Simulation summary

Q: What does DFT-PBEsol give for zirconium germanate (ZrGeO4) (space group I41/a, No. 88)?
A: The net magnetic moment μ is 0.0 μ_B/atom.

Q: What does DFT-r2SCAN give for MoB2O6 (space group P-1)?
A: The net magnetic moment μ is 0.0 μ_B/atom.

Task: estimate the DFT-HSE06 result for Al4Si4C7 (space group R-3m, No. 166).
Answer: calculated E_g^dir 2.38 eV

Q: What does r²SCAN+D4 give for Li3SbTe3 (space group P213)?
A: The E_f is -0.7 eV/atom.

Task: estimate the DFT-r2SCAN result for Ca10V6O25 (space group P-6).
Answer: density 3.13 g/cm^3, signed distance to the hull of all other phases (positive above) -11 meV atom⁻¹ and energy of cohesion 6.02 eV/atom

Task: estimate the DFT-HSE06 result for Ca8Gd15MnO32 (space group C2/m, No. 12).
Answer: calculated E_g 3.3 eV

Q: What does r²SCAN+rVV10 give for La2SbF3 (space group P-3m1, No. 164)?
A: The E_f is -3.4 eV/atom.

Q: What does DFT-r2SCAN give for Cu3Ag (space group P4/nmm)?
A: The net magnetic moment μ is 0.0 μ_B/atom.

Task: estimate the r²SCANh result for wurtzite BeTe (space group P63mc).
Answer: net magnetic moment μ 0.0 μ_B/atom

Task: estimate the the study of a defect (r²SCAN+rVV10, against HSE06's band edges, with one trapped carrier's self-interaction removed) result for the Sb_Te defect in CdBeTe2 (space group Pna21, No. 33).
Answer: E_form (mid-gap Fermi level, growth conditions favoring the defect) 0.16 eV

Q: What does DFT-r2SCAN give for the H_i defect in Lu6V36C35 (space group C2/m, No. 12)?
A: The binding energy of a single interstitial H atom is 1.12 eV, the partial atomic volume of a single added H atom is 0.8 Å^3 and the M_tot(host cell + one H atom) − M_tot(host cell) is 0.00 μB.

Q: What does r²SCAN+rVV10 give for the CsSnSe2S(001) surface (space group P-1, No. 2)?
A: The ionization potential (IP) is 4.6 eV.

In the lab, Sb2Te3 (R-3m) shows a bulk modulus of 40 GPa (equation of state with B' = 4.0).
Q: What does r²SCAN+D4 give for antimony telluride (Sb2Te3) (space group C2/m, No. 12)?
A: The bulk modulus B is 23 GPa.

Task: estimate the DFT-r2SCAN result for Tm2YSiO5N (space group Cmc21, No. 36).
Answer: density 7.24 g/cm^3 and signed distance to the hull of all other phases (positive above) 30 meV atom⁻¹

Q: What does DFT-r2SCAN give for the ZrC53(110) surface (space group F-43m, No. 216)?
A: The γ_surf is 2.6 J/m².

Measurements on Cu2CdSiTe4 (I-42m) find a density of 5.86 g/cm³ (stannite, 300 K, X-ray).
Q: What does r²SCAN+rVV10 give for stannite Cu2CdSiTe4 (space group I-42m, No. 121)?
A: The density is 5.86 g/cm^3, the signed distance to the hull of all other phases (positive above) is 8 meV atom⁻¹ and the energy of cohesion is 3.24 eV/atom.

Task: estimate the DFT-HSE06 result for TaBr3Cl (space group C2/m).
Answer: calculated E_g^dir 2.07 eV, bandgap calculated with spin–orbit coupling (SOC) 2.04 eV, density 4.38 g/cm^3 and signed distance to the hull of all other phases (positive above) 28 meV atom⁻¹

Q: What does DFT-r2SCAN give for BaCuGa (space group Pnma, No. 62)?
A: The density is 6.22 g/cm^3, the signed distance to the hull of all other phases (positive above) is 124 meV atom⁻¹, the energy of cohesion is 3.14 eV/atom and the electronic DOS g(E_F) is 0.32 per eV per atom.

Q: What does DFT-r2SCAN give for CeThTi6O16 (space group Cm)?
A: The bulk modulus B is 134 GPa.

Q: What does DFT-r2SCAN give for the LiSr2OsO6(101) surface (space group I4/m, No. 87)?
A: The E_vac − E_F is 3.6 eV.

Q: What does DFT-r2SCAN give for disilicon carbide (Si2C) (space group P42/ncm, No. 138)?
A: The average volume per atom is 14 Å³ per atom.

Task: estimate the DFT-r2SCAN result for TiNb7N12 (space group Pm, No. 6).
Answer: net magnetic moment μ 0.0 μ_B/atom

Task: estimate the r²SCAN+rVV10 result for CuGe6Te7 (space group R-3).
Answer: net magnetic moment μ 0.0 μ_B/atom

Task: estimate the G₀W₀@r²SCAN result for GaAl4As5 (space group I-4, No. 82) (start: r²SCAN).
Answer: minimum over k of E_c(k) − E_v(k) in r2SCAN-based G0W0 2.91 eV and G₀W₀/r²SCAN gap difference E_g(direct) − E_g(fundamental) 0.51 eV

Q: What does DFT-r2SCAN give for Ta48CrSi15 (space group P1, No. 1)?
A: The average volume per atom is 17 Å³ per atom.

Q: What does DFT-r2SCAN give for barium hafnium sulfide (BaHfS3) (space group Pnma, No. 62)?
A: The average volume per atom is 25 Å³ per atom.

Q: What does DFT-r2SCAN give for AlVW2O10 (space group P-4, No. 81)?
A: The rigidity modulus is 41 GPa and the Young's modulus E is 91 GPa.

Q: What does HSE06+D3 give for Pb2Sb3O9F (space group R-3, No. 148)?
A: The net magnetic moment μ is 0.0 μ_B/atom.

Q: What does DFT-r2SCAN give for Hf3WC4 (space group Cmmm, No. 65)?
A: The rigidity modulus is 212 GPa and the Young's modulus E is 507 GPa.

Q: What does DFT-r2SCAN give for NiPtP4 (space group Pna21, No. 33)?
A: The rigidity modulus is 125 GPa and the Young's modulus E is 302 GPa.

Task: estimate the DFT-r2SCAN result for Sr4ZrGe3O12 (space group Im-3m, No. 229).
Answer: average volume per atom 12 Å³ per atom

Q: What does DFT-r2SCAN give for the (20-1) surface of RuSi2 (space group C2/m)?
A: The E_vac − E_F is 5.1 eV.